formula  space group  system  functional  remark  result  measured
Cd4O8SiSn  F-43m  -  r2SCAN  doubtful: it includes the strain energy of another functional's geometry  formation energy -1.70 eV per atom  -
AsBrCl4Mg4  Amm2  -  HSE06  doubtful: it includes the strain energy of another functional's geometry  energy of mixing from Mg4AsCl5 and Mg4AsBr5 in the P-62m structure 1.906 meV/atom  -
(10-11) hcp Y surface  -  13.6 Å film  r2SCAN  doubtful: it includes the strain energy of another functional's geometry  surface energy 1.08 J/m²  -
2H-MoS2  P63/mmc  P substituting for S, under +1.5% of biaxial strain in the (0001) plane, 1 in 16  PBE+D3(BJ)  -  substitution energy 1.67 eV  -
(1 1 0) B2 W0.5Mo0.5 surface  -  17.8 Å film  rev-vdW-DF2  -  work function 4.86 eV  -
GeSeSnTe  Pm  two-dimensional crystal, 2 layers  HSE06@PBE  -  calculated smallest direct gap 0.807 eV  -
(1 1 0) half-Heusler FeSbTa surface  -  4.2 Å film  r2SCAN  -  calculated band gap 0.00 eV  bulk FeSbTa (F-43m): band gap = 0.53 eV (room-temperature FTIR reflectance)
(1 1 0) BCa3N3 surface  P4/mmm  7.5 Å film  PBEsol  -  mean distance to the nearest neighbour 1.880 Å; distance between the film's outermost nuclei 5.008 Å; shortest distance between two atoms 1.355 Å  -
hafnium zirconium nitride (HfZr2N3)  Immm  -  r2SCAN  -  density of states within about 0.4 eV of the Fermi level 0.308 states/eV per atom  -
titanium niobium nitride (Ti2NbN3)  Immm  -  PBE  -  density of states within about 0.4 eV of the Fermi level 0.443 states/eV per atom  -
TiTaC  P3m1  -  PET-OMat-S (machine-learned potential)  doubtful: the cell is unstable against strain in DFT  elastic constant C44 53.43 GPa; Poisson's ratio (Hill average) 0.302; longitudinal speed of sound in a polycrystal 5.461 km/s; transverse speed of sound in a polycrystal 2.909 km/s; elastic Debye temperature 405.9 K  -
(11-20) intermetallic PdNi surface  R-3m  6.6 Å film  SevenNet-0 (machine-learned potential)  -  surface energy 1.60 J/m²  -
(10-10) wurtzite ClCu surface  -  6.6 Å film  PBE  -  ionization energy 5.19 eV  -
δ-AuSn  P63/mmc  (10-10) surface, 7.6 Å film  r2SCAN  -  density of states within about 0.2 eV of the Fermi level 0.534 states/eV per atom  -
O8SSeSn2  -  two-dimensional crystal  PBE  doubtful  electron affinity 3.79 eV  -
BiSb3SeSTe4  Cm  -  PBE+D3(BJ)  -  formation energy -0.23 eV per atom  -